Simulation summary

Calculations on Bi2O2Se [No. 139] with HSE06 yield a calculated direct gap Eg^dir of 2.20 eV.
With r2SCAN, we obtain for the (103) BaMg5Cu2 surface [No. 71] a r2SCAN molecular adsorption energy of H2 of -0.07 eV.
With r2SCAN, we obtain for the (111) surface of ScMgAl2 [P4/mmm] a surface energy per unit area of 1.38 J m⁻².
Calculations on half-Heusler HoAuPb with r2SCAN yield a density ρ of 12.26 g/cm3, a formation energy ΔEcp relative to the most competing phases of -84 meV per atom and a DOS(EF) of 0.03 per eV per atom.
With r2SCAN+rVV10, we obtain for TbCoO3 [No. 62] a formation energy of -2.70 eV per atom.
With RPBE, we obtain for the (11-20) HgZnSe2 surface [No. 160] an Ead of H using RPBE of 0.842 eV, an adsorption energy of CO calculated with the RPBE functional of -0.04 eV and a RPBE adsorption energy of H relative to that of CO of 0.88 eV.
Calculations on Mn2TiO4 [No. 95] with HSE06 yield a formation energy of -2.52 eV per atom. In the lab, it shows a formation enthalpy of -1750 kJ/mol (tetragonal, 298 K).
Calculations on KNa3Al4Se6 [C2/m] with r2SCAN+rVV10 yield a density ρ of 3.31 g/cm3, a formation energy ΔEcp relative to the most competing phases of 14 meV per atom and a cohesion energy of 3.67 eV per atom.
Calculations on Fe2Co21B6 [Fm-3m] with r2SCAN yield an average volume per atom of 9.7 A^3/atom.
Calculations on CaNi2Si2 [I4/mmm] with r2SCAN yield a formation energy of -0.65 eV per atom.
With r2SCAN+U, we obtain for a neutral oxygen vacancy defect (VO) in pyrochlore Lu2Ru2O7 a total magnetic moment change ΔM upon vacancy formation of 0.00 Bohr magnetons.
Calculations on Cu4Al [No. 198] with r2SCAN yield an E_ads(S) from r2SCAN of -1.939 eV.
Calculations on L21 Ni2TaGa with r2SCAN yield an average volume per atom of 13.0 A^3/atom. When it is measured, the volume is 13.05 Å³/atom (diffraction).
Calculations on the (312) Rb4AuO4 surface [No. 87] with r2SCAN yield a surface energy per unit area of 0.37 J m⁻².
With r2SCAN+rVV10, we obtain for Li6MgGa2 [No. 164] a density ρ of 2.34 g/cm3, a formation energy ΔEcp relative to the most competing phases of 28 meV per atom, a cohesion energy of 2.15 eV per atom and a DOS(EF) of 0.31 per eV per atom.
With r2SCAN, we obtain for Ba4Sr2B36N [No. 99] (NM calculation) an average volume per atom of 11.0 A^3/atom.